Ni6CoMn (#25), +4.5% strain applied along the [001] axis
functional: PBE
unit-cell edge length a: 4.035 Å
lattice constant b: 4.947 Å
c: 4.559 Å
ρ: 8.502 g/cm³
⟨dNN⟩: 2.451 Å
minimum first-shell distance around Ni: 2.413 Å

Cd5SSe2Te2 (#44)
functional: PBEsol
cell volume per atom: 29.8 Å³/atom

ordered InP0.2As0.8 (#8)
functional: GFN1-xTB (tight binding)
GH: 15.30 GPa
isotropic Young's modulus in the Voigt–Reuss–Hill (VRH) scheme: 42.02 GPa
Hill-averaged Poisson ratio: 0.373
empirical Vickers hardness estimate: 2.310 GPa
longitudinal wave speed cL in a polycrystal: 3.739 km/s
shear sound speed (polycrystalline): 1.681 km/s

zirconium nitride fluoride (#216), uniaxial ε_[001] = +1%, ε⊥ = 0
functional: GW (G₀W₀@PBE)
calculated smallest direct gap: 4.896 eV

ScB5N6 (#189), lattice parameters set to AlB5N6 values
functional: PBE0
calculated VBM–CBM gap: 4.15 eV

W12Pt2AgAl (P2/m)
functional: EAM (force field)
B0: 293 GPa

V4HfC3 (#194), +2% strain applied along the [0001] axis
functional: PET-MAD-S 1.6 (machine-learned potential)
E_strain: 4.277 meV per atom
uniaxial stress (+ tensile, − compressive): 6.066 GPa

SnIn3Cu2Au2 (#25), +2% biaxial strain parallel to (010)
functional: PET-OMat-S (machine-learned potential)
cell volume per atom: 20.5 Å³/atom

GaAlN2 (Pmn21), at 4 GPa
functional: PBEsol
remark: without LO-TO splitting
highest optical phonon frequency at Γ: 732 cm⁻¹

SnVSe3S, two-dimensional (2D) nanosheet, in-plane strain: +1.6%, biaxial
functional: RPBE
net spin moment: 0.14 Bohr magnetons per atom

PtK2H4 (#139), -0.8% strain applied along the [100] axis
functional: PBEsol
c: 7.701 Å
ρ: 3.707 g/cm³
⟨dNN⟩: 1.980 Å
minimum first-shell distance around K: 2.801 Å
distance from K to its farthest first-shell neighbor: 2.808 Å
mean lateral strain ε_lat: 0.216 %

NaV6Cu2O12 (P-3)
functional: r2SCAN
net spin moment: 0.43 Bohr magnetons per atom

Co2MoB4 (#71)
functional: PBE
cell volume per atom: 8.2 Å³/atom
observed: volume 8.34 Å³/atom (diffraction)

Pb3S2Se (#12), under +3% shear between [001] and [010]
functional: PET-OMat-S (machine-learned potential)
E_strain: 1.147 meV per atom
shear stress: 0.446 GPa

Hf4SSe6Te (#6), -1.2% biaxial strain parallel to (001)
functional: PBE+D3(BJ)
distance from S to its farthest first-shell neighbor: 2.535 Å
εzz (z normal to the (001) plane): 0.469 %

Zn2CdTe3 (#20), +1.5% biaxial strain parallel to (100)
functional: HSE06@PBE
calculated smallest direct gap: 1.637 eV

chromium ferrite (#74)
functional: r2SCAN
ρ: 5.172 g/cm³
⟨dNN⟩: 1.948 Å
unit-cell edge length a: 5.840 Å
lattice constant b: 5.969 Å
c: 8.387 Å
average distance from the Fe site to its 4 nearest neighbors: 1.989 Å

AgCuBr2 (#160), uniaxial ε_[0001] = -3%, ε⊥ = 0
functional: GLLB-SC
calculated VBM–CBM gap: 2.07 eV

half-Heusler TiCoSb (F-43m), -3% biaxial strain in the (111) plane, other dimensions held
functional: HSE06
calculated VBM–CBM gap: 1.45 eV

Te2As2S (#12), +2.4% biaxial strain parallel to (100)
functional: PBE0@PBE
remark: doubtful: the step to a band edge, which was taken from another method's bands, may not hold here
calculated VBM–CBM gap: 1.02 eV

nantokite (cuprous chloride), initialized as B3 (zinc blende)
functional: PBEsol
remark: doubtful
shear sound speed (polycrystalline): 1.582 km/s
observed: transverse speed of sound 1.456 km/s (zincblende, Hill average from single-crystal stiffnesses, ultrasonic pulse)

PbZnSe2 (R3m)
functional: HSE06@PBE
calculated VBM–CBM gap: 1.01 eV

CdHgSe2 (P-4m2)
functional: B3LYP
calculated smallest direct gap: 1.018 eV

BiAg5S4 (#36)
functional: TPSS
calculated smallest direct gap: 0.584 eV

ordered Hf0.5Zr0.5O2 (#14), under +3.38% shear between [001] and [010]
functional: LDA
hole eff. mass (directional harmonic avg.): 1.918 m0
E_strain: 8.058 meV per atom
shear stress: 6.204 GPa

ordered In0.75Ga0.25P (#215), uniaxial ε_[110] = -3%, ε⊥ = 0
functional: PBE
remark: without LO-TO splitting
highest optical phonon frequency at Γ: 331 cm⁻¹

Al2GeSiO7 (Cm)
functional: MACE-MPA-0 (machine-learned potential)
B0: 161 GPa

LaPtSb (F-43m)
functional: PBEsol
remark: without LO-TO splitting
highest optical phonon frequency at Γ: 155 cm⁻¹

beta-silicon carbide, under biaxial strain of +2% in the (111) plane, other dimensions fixed
functional: PBE
lowest optical-branch frequency at the BZ center (negative for an imaginary mode): 733.7 cm⁻¹
mean clamped-ion dielectric constant: 7.108
long-wavelength index of refraction (isotropic average): 2.666
birefringence Δn (ne − no): -0.034
observed: unstrained SiC (3C, F-43m): electronic permittivity 6.5, refractive index 2.7 (at 500 nm); unstrained SiC (moissanite, P63mc): size of the birefringence 0.043 (synthetic)

hexagonal Na3Sb (P63/mmc), +3% uniaxial strain along [1-100], other dimensions held
functional: PET-OMat-S (machine-learned potential)
lowest optical-branch frequency at the BZ center (negative for an imaginary mode): 38.43 cm⁻¹

ZrHfP2Cl2, two-dimensional (2D) nanosheet
functional: HSE06@PBE
calculated smallest direct gap: 2.819 eV

Ru2CeSi2 (#139)
functional: PBE+SOC
net spin moment: 0.05 Bohr magnetons per atom